hybrid DFT (HSE06) run on orthorhombic CuPt₃Ti₄ (space group #47) finished: calculated Eg = 0.00 eV
hybrid DFT (HSE06) run on tetragonal Ga₂CoSe₄ (space group #121) finished: volume = 24.2 Å^3/atom
hybrid DFT (HSE06) run on orthorhombic ordered Ge₁.₅Si₁.₅C (space group #25), under 6 GPa finished: min. optical phonon freq. at Γ (imag. as negative) = 85.51 1/cm
DFT (PBEsol) run on monoclinic MoW₂Ta (space group #12) finished: resistivity ρ at 300 K = 4.2 μΩ·cm
DFT (PBEsol) run on Cs2RbGaF6 (space group R-3) finished: volume = 19.0 Å^3/atom
hybrid DFT (HSE06) run on KGa2F7 (space group Cmmm) finished: calculated Eg = 6.55 eV
DFT (PBEsol) run on orthorhombic Al₄S₄TeSe (space group #44) finished: formation enthalpy = -0.92 eV/atom
r2SCAN+D4 run on monoclinic ordered InSe₀.₅S₀.₅ (space group #8), uniaxially strained by +1% along [010] finished: calculated Eg = 1.46 eV
DFT (r2SCAN) run on trigonal CuCo₂Ni₃ (space group #164), in the unit cell of Ti₃Co₂Cu (remark: without LO-TO splitting) finished: highest-frequency Γ mode without LO–TO splitting = 172 1/cm
SevenNet-0 (machine-learned potential) run on monoclinic BiLi₂AsO₆ (space group #5) finished: formation enthalpy = -1.40 eV/atom
DFT (LDA) run on orthorhombic barium dioxide (space group #71) finished: volume = 17.2 Å^3/atom [measured: BaO2 (I4/mmm): volume = 16.33 Å³/atom (diffraction)]
PBEsol+SOC run on cubic Ru₂LiSi (space group #225), in the unit cell of LiCo₂Si finished: DOS near EF (about ±0.2 eV) = 0.727 states/eV per atom
MACE-MPA-0 (machine-learned potential) run on monoclinic Na₂H₂ClF₃ (space group #6), +3% equibiaxial strain in (001) (remark: without LO-TO splitting) finished: highest-frequency Γ mode without LO–TO splitting = 1649 1/cm
PET-OMat-S (machine-learned potential) run on LaCoCd5 (space group P4/mmm), on the lattice of LaCoIn5 finished: min. optical phonon freq. at Γ (imag. as negative) = 31.83 1/cm
DFT (LDA) run on tetragonal NiLaCa₂Sr (space group #123) finished: formation enthalpy = -0.08 eV/atom
DFT (r2SCAN) run on Ba3LaO4 (space group C2/m) finished: formation enthalpy = -2.86 eV/atom